Within r2SCAN shifted to the HSE06 gap, hexagonal ScAl3C3 in P6_3/mmc is found to have a calculated E_onset − Eg of 1.57 eV, a threshold energy for direct absorption of 10 per micrometer of 2.59 eV, a direct absorption coefficient at 589 nm of 0.00 per μm and a theoretical maximum power conversion efficiency of a 0.5 μm thick solar cell from direct absorption of 3.3 %.

Within r2SCAN meta-GGA, La3Co2Ge2 in Immm is found to have a magnetic moment at the Co site of 1.51 μ_B and a magnetic moment at the Ge site of 0.04 μ_B.

Within HSE06 hybrid DFT, tetragonal SrBiPaO2 in I4mm is found to have a calculated bandgap of 0.46 eV.

tetragonal Y3Pd12Ag in P4/mmm was studied in r2SCAN meta-GGA, where its unscreened Drude plasma energy equals 3.80 eV, its minimum unscreened plasma energy over polarizations equals 2.90 eV, its lowest plasmon energy equals 8.38 eV, its opaque-surface solar absorptance α_sol equals 47 %, its luminous transmittance T_lum for a 10 nm thin film equals 24 % and its hyperbolic bandwidth equals 0.00 eV.

tetragonal CaY2CSb in P4/mmm was studied in r2SCAN meta-GGA, where its Sb 5p-band center vs. EF (occupied states) equals -3.45 eV.

Within HSE06 hybrid DFT, triclinic BiClF8 in P-1 is found to have a calculated bandgap of 4.33 eV.

Within r2SCAN meta-GGA, La3GaSn6 in Cmmm is found to have an elastic modulus c44 of 30.1 GPa, an elastic modulus c55 of 43.2 GPa and an elastic modulus c66 of 33.4 GPa.

Within r2SCAN meta-GGA, monoclinic Y2AuSn2 in C2/m is found to have a total spin magnetization with SOC of 0.33 μB per formula unit.

trigonal HfZrS in P3m1 was studied in r2SCAN meta-GGA, where its ΔHf equals -1.19 eV/atom.

Within HSE06 hybrid DFT, tetragonal LaVO4 (lanthanum orthovanadate) in P4/nbm is found to have a calculated bandgap of 4.05 eV. As measured, LaVO4 (monoclinic monazite, P21/c) has a band gap of 3.5 eV (powder).

tetragonal Ti2Pd9In in P4/mmm was studied in r2SCAN meta-GGA, where its ρλ along the worst axis equals 43.5 ×10⁻¹⁶ Ω m².

Within r2SCAN+rVV10, PaPuCl5 in P21/m is found to have an electron DOS mass mde of 12 m_e, an effective density of states in the conduction band at 300 K of 1e+21 per cm³, a CB1–CB2 separation within the CBM spin channel of 0.00 eV, an energy separation to the opposite-spin conduction band minimum of 0.20 eV, a hole effective mass mp* of 7.2 m_e and a DOS effective mass m*_DOS (holes) of 5.1 m_e.

Within r2SCAN meta-GGA, hexagonal MgNiAl9 in P6_3/mmc is found to have an elastic modulus c11 of 115 GPa, an elastic modulus c12 of 65.7 GPa, an elastic modulus c13 of 52.2 GPa, an elastic modulus c33 of 154 GPa and an elastic modulus c44 of 45.4 GPa.

Within r2SCAN meta-GGA, cubic Sc2RuAu in Fm-3m is found to have a Sc 3d contribution to N(EF) in states per eV per Sc atom of 0.45, a Ru 4d contribution to N(EF) in states per eV per Ru atom of 0.46 and an Au 5d contribution to N(EF) in states per eV per Au atom of 0.14.

tetragonal Ti4MnIn3 in P4/mmm was studied in r2SCAN meta-GGA, where its ωp equals 2.80 eV, its root-mean-square Fermi velocity equals 3.02 ×10⁵ m/s, its ρλ equals 20.3 ×10⁻¹⁶ Ω m², its minimum unscreened plasma frequency equals 1.59 eV, its plasma frequency along the direction where it is highest equals 3.24 eV and its resistivity–mean free path product along the best axis equals 15.5 ×10⁻¹⁶ Ω m².

Within r2SCAN meta-GGA, rhombohedral Hf4ZnC2N in R-3m is found to have an average Bader charge of Hf of 1.86 e, an average Bader charge of Zn of -1.09 e, an average Bader charge of C of -2.20 e and an average Bader charge of N of -1.93 e.

orthorhombic Na2SrZnAs2 in Pmc2_1 was studied in r2SCAN shifted to the HSE06 gap, where its zero-frequency electronic refractive index equals 3.07, its optical permittivity ε_opt equals 9.43, its refractive index at 589 nm equals 3.53, its Δn(λ → ∞) equals 0.105, its birefringence at 589 nm equals 0.323 and its threshold energy for direct absorption of 1 per micrometer equals 0.85 eV.

L21 Au2TiIn was studied in r2SCAN meta-GGA, where its ωp equals 3.84 eV, its root-mean-square Fermi velocity equals 5.28 ×10⁵ m/s and its ρλ equals 18.5 ×10⁻¹⁶ Ω m².

tetragonal SrNiPN in P4/nmm was studied in r2SCAN meta-GGA, where its real part of the dielectric function at 633 nm equals 5.5 and its imaginary dielectric function ε2(633 nm) equals 1.8.

rhombohedral KLi2AsBr6 in R-3 was studied in r2SCAN+rVV10, where its E_above_hull equals 33 meV atom⁻¹, its atomisation energy per atom equals 2.87 eV/atom and its mass per unit volume equals 3.38 g/cm³.

tetragonal Pd2PtAgB in P4/mmm was studied in r2SCAN meta-GGA, where its reflectivity for light of wavelength 450 nm equals 58 %, its reflectivity for light of wavelength 550 nm equals 67 %, its reflectivity for light of wavelength 633 nm equals 65 % and its reflectivity for light of wavelength 650 nm equals 65 %.

B2 europium monotelluride was studied in r2SCAN+rVV10, where its real part of the dielectric function at 633 nm equals 9.4 and its imaginary dielectric function ε2(633 nm) equals 3.1.

tetragonal SrMgAu2Al in I-4m2 was studied in r2SCAN meta-GGA, where its wavelength of the reflectance dip equals 440 nm and its reflectivity at the bottom of the spectral dip equals 56 %.

Within r2SCAN meta-GGA, tetragonal FeCoPt in I4mm is found to have an absolute local spin moment on Fe including SOC of 3.16 μ_B, an absolute local spin moment on Co including SOC of 2.03 μ_B, an absolute local spin moment on Pt including SOC of 0.41 μ_B and a total spin magnetization with SOC of 5.43 μB per formula unit.

orthorhombic La4C5 in Pbam was studied in r2SCAN meta-GGA, where its reflectivity for light of wavelength 450 nm equals 28 %, its reflectivity for light of wavelength 550 nm equals 34 %, its reflectivity for light of wavelength 633 nm equals 34 % and its reflectivity for light of wavelength 650 nm equals 34 %.

Zr2Pd3Pt4 in C2/m was studied in r2SCAN meta-GGA, where its N(EF) equals 0.54 per eV per atom.

Within r2SCAN meta-GGA, hexagonal Ca4Au9Al13 in P-6m2 is found to have a n(Au 5d) per atom summed over filled states of 9.6, an Au 5d-band center vs. EF (occupied states) of -5.81 eV, a n(Al 3p) per atom summed over filled states of 2.5 and an Al 3p-band center vs. EF (occupied states) of -3.64 eV.

monoclinic AgPuBr6 in C2/m was studied in r2SCAN+rVV10, where its ΔHf equals -1.08 eV/atom.

Within r2SCAN+U, triclinic Mn2FeSnO6 in P1 is found to have a magnetic moment at the Fe site of -3.89 μ_B.

trigonal Sc2Pt3Sn in P-3m1 was studied in r2SCAN meta-GGA, where its Bader volume averaged over Sc sites equals 9.9 Å^3, its Bader volume averaged over Pt sites equals 23.2 Å^3 and its Bader volume averaged over Sn sites equals 17.5 Å^3.

Bi4V2O11 in P21 was studied in r2SCAN meta-GGA, where its Bader volume averaged over Bi sites equals 20.9 Å^3, its Bader volume averaged over V sites equals 7.6 Å^3 and its Bader volume averaged over O sites equals 16.5 Å^3.

Within HSE06 hybrid DFT, tetragonal Cs2PbZnO4 in I-4 is found to have a calculated bandgap of 2.39 eV.